{"compound": "rock-salt AlAs(001) slab", "system": "15.8 Å thick", "method": "MS2", "work function [eV]": 4.74}
{"compound": "rock-salt TiN", "space_group": "Fm-3m", "system": "C substituting for N, 1 in 16", "method": "LDA", "remark": "doubtful: it includes the strain energy of another functional's geometry", "substitution energy [eV]": 2.37}
{"compound": "V2CP MAX phase(11-20) slab", "system": "7.6 Å thick", "method": "PBEsol", "mean distance to the nearest neighbour [Å]": 2.075, "distance between the film's outermost nuclei [Å]": 6.536, "shortest distance between two atoms [Å]": 1.951}
{"compound": "rhombohedral Mo2AlN3", "space_group": "R32", "method": "PBE", "volume [Å³/atom]": 9.8}
{"compound": "monoclinic Bi2Sb2SeTe5(010) slab", "space_group": "Cm", "system": "4.3 Å thick", "method": "PBE", "ionization energy [eV]": 4.71}
{"compound": "monoclinic BiSb3Se2Te4", "space_group": "Pm", "system": "2D sheet, number of layers: 1", "method": "SevenNet-l3i5+D3(BJ) (machine-learned potential)", "cleavage energy [J/m2]": 0.46}
{"compound": "trigonal NaS", "space_group": "P31m", "method": "PBEsol", "lattice constant a [Å]": 7.601, "lattice constant c [Å]": 5.277}
{"compound": "monoclinic Ru2Ni2Cu(001) slab", "space_group": "C2/m", "system": "5.4 Å thick", "method": "PBE", "work function [eV]": 5.01}
{"compound": "cubic ordered AlSb0.25As0.75", "space_group": "P-43m", "method": "PET-OMat-S (machine-learned potential)", "bulk modulus [GPa]": 62}
{"compound": "HfMoN2", "space_group": "P-6m2", "system": "neutral Mo vacancy, 32-atom cell", "method": "PBEsol", "density of states within about 0.4 eV of the Fermi level [states/eV per atom]": 0.450}
{"compound": "rhombohedral PbCdSeTe(11-20) slab", "space_group": "R3m", "system": "8.5 Å thick", "method": "PBEsol", "surface energy [J/m2]": 0.30}
{"compound": "trigonal In2CS", "space_group": "P3m1", "system": "neutral v_In (4-fold site), 36-atom host supercell, chemical potentials taken from the elemental phases", "method": "PBEsol", "defect formation energy [eV]": 2.25}
{"compound": "tetragonal LaOI", "space_group": "P4/nmm", "system": "neutral v_La, supercell of 24 atoms", "method": "PBE+D3(BJ)", "mean outward shift of the defect site's first shell of neighbours [Å]": 0.281, "largest shift of a host atom [Å]": 0.284}
{"compound": "wurtzite MgO", "space_group": "P63mc", "lab value": "MgO (Fm-3m): volume 9.31 Å³/atom (296 K, diffraction)", "method": "PBEsol", "volume [Å³/atom]": 11.8}
{"compound": "CdI2-type PtSe2", "system": "2D sheet, 4-layer slab", "method": "LDA", "remark": "doubtful", "density of states within about 0.2 eV of the Fermi level [states/eV per atom]": 0.207}
{"compound": "orthorhombic Lu2Sc3N5(010) slab", "space_group": "Immm", "system": "9.2 Å thick", "method": "vdW-DF", "remark": "doubtful: it includes the strain energy of another functional's geometry", "surface energy [J/m2]": 1.26}
{"compound": "monoclinic Al4SbPAs2", "space_group": "Pm", "method": "PET-OMAD-S (machine-learned potential)", "bulk modulus [GPa]": 65}
{"compound": "GeSSe", "space_group": "P3m1", "system": "sheet, 2 layers", "method": "HSE06", "calculated smallest direct gap [eV]": 1.245}
{"compound": "orthorhombic HfZr2N3(001) slab", "space_group": "Immm", "system": "19.4 Å thick", "method": "SevenNet-l3i5 (machine-learned potential)", "surface energy [J/m2]": 2.14}
{"compound": "orthorhombic Cd3CoSe4", "space_group": "Amm2", "method": "PET-OMat-S (machine-learned potential)", "bulk modulus [GPa]": 46}
{"compound": "tetragonal HfGeZr2S8", "space_group": "P-42m", "system": "neutral v_Zr, 24-atom host supercell, chemical potentials taken from the elemental phases", "method": "PET-OMat-S (machine-learned potential)", "defect formation energy [eV]": 7.25}
{"compound": "Si3GeSn2", "space_group": "I-4m2", "method": "PBEsol", "shear modulus (Hill average) [GPa]": 42.54, "Young's modulus (Hill average) [GPa]": 105.4, "elastic constant C11 [GPa]": 129.8, "elastic constant C12 [GPa]": 24.53, "elastic constant C13 [GPa]": 46.81}
{"compound": "monoclinic NiCu6(100) slab", "space_group": "C2/m", "system": "8.4 Å thick", "method": "r2SCAN", "remark": "doubtful: it includes the strain energy of another functional's geometry", "surface energy [J/m2]": 1.76}
{"compound": "monoclinic ordered MoS0.5Se1.5", "space_group": "C2/m", "system": "2D sheet, 2-layer slab", "method": "SevenNet-0+D3(BJ) (machine-learned potential)", "cleavage energy [J/m2]": 0.54}
{"compound": "tetragonal LaRhGe3", "space_group": "I4mm", "system": "Sn_Ge (4-fold site), substitution level 1/15", "method": "PBEsol", "density of states within about 0.4 eV of the Fermi level [states/eV per atom]": 0.322}
{"compound": "L10-ordered MnGa", "method": "PW91", "net moment [μB/atom]": 1.17}
{"compound": "W2MoSi6", "space_group": "C222", "system": "(001) surface, 19.8 Å film", "method": "revPBE", "remark": "doubtful: it includes the strain energy of another functional's geometry", "surface energy [J/m2]": 1.85}
{"compound": "trigonal Ga2AlAs3", "space_group": "P3m1", "method": "r2SCAN", "calculated band gap [eV]": 1.25}
{"compound": "L12 TiPt3", "system": "Zn_Pt, substitution level 1/24", "method": "PBEsol", "remark": "doubtful", "density of states within about 0.4 eV of the Fermi level [states/eV per atom]": 0.615}
{"compound": "Hg2SeS", "space_group": "P-4m2", "method": "Stillinger-Weber (force field)", "volume [Å³/atom]": 26.6}
{"compound": "trigonal ordered Na0.5Li0.5S", "space_group": "P3m1", "system": "neutral v_Li (site 3 of 4), supercell of 48 atoms", "method": "PBE+D4", "calculated widest gap near the Fermi level [eV]": 0.904, "calculated gap between filled and empty levels [eV]": 0.000}
{"compound": "rhombohedral ordered Mg0.5Hg0.5Se(11-20) slab", "space_group": "R3m", "system": "6.4 Å thick", "method": "SevenNet-0 (machine-learned potential)", "surface energy [J/m2]": 0.32}